DFT results

* NaLi2Sc4W3Mo2Co2 (P4/mmm): DFT-PBEsol calculated density 6.99 g/cm^3, energy above the lowest-energy combination of other phases 56 meV/atom, DOS at the Fermi level 0.60 per eV per atom
* lithium germanide Li3Ge (Fm-3m): DFT-r2SCAN mean atomic volume 14.9 A^3/atom
* barium tin arsenide BaSnAs2 (I-42d): r2SCAN+rVV10 calculated density 5.42 g/cm^3, energy above the lowest-energy combination of other phases 51 meV/atom, energy of cohesion 3.70 eV atom⁻¹
* RbGd2H2S2 (P6_3/mmc): DFT-r2SCAN B_0 52 GPa
* copper titanium oxide Cu2Ti3O7 (P2_1/c), (001) surface plane: DFT-r2SCAN (remark: with the H2O split) adsorption energy of H2O at a cation site -0.93 eV, E_ads(CO) − E_ads(H2O) on a metal or metalloid ion -0.43 eV
* Zr2TiSi4SbSe (Amm2), (001) surface plane: DFT-r2SCAN surface energy σ 0.19 J m-2
* Sc4Sn3O12 (P-1), carriers: electrons: DFT-HSE06 minimum eigenvalue of the electron effective mass tensor at the HSE06 level 0.44 m_e, HSE06 electron effective mass along the heaviest direction 0.58 m_e, assured DOS mass m_d* for electrons from HSE06 0.49 m_e, n-type Fermi surface complexity factor N_v*K* from HSE06 1, assured HSE06 conduction-band complexity factor 1, smallest HSE06-calculated vertical energy difference between the electron band and the next band near the CB edge 1.31 eV
* In15Se14 (R-3): r2SCAN+rVV10 calculated band gap 0.00 eV
* lithium carbide Li2C2 (Immm): DFT-r2SCAN mean atomic volume 11.7 A^3/atom [experiment: volume = 11.99 Å³/atom (diffraction)]
* Cs2BaZn4Ga4Sb8O32 (P-4): PBEsol, with faces that a learned potential relaxed and DFT didn't energy of formation of a 5 nm nanocrystal based on surface slabs optimised with an ML potential instead of DFT -1.579 eV atom⁻¹
* calcium magnesium titanium oxide Ca3Mg21Ti4O32 (Cmmm): DFT-HSE06 calculated band gap 5.46 eV
* SiOS3 (P3_1): DFT-HSE06 calculated E_g (direct) 2.83 eV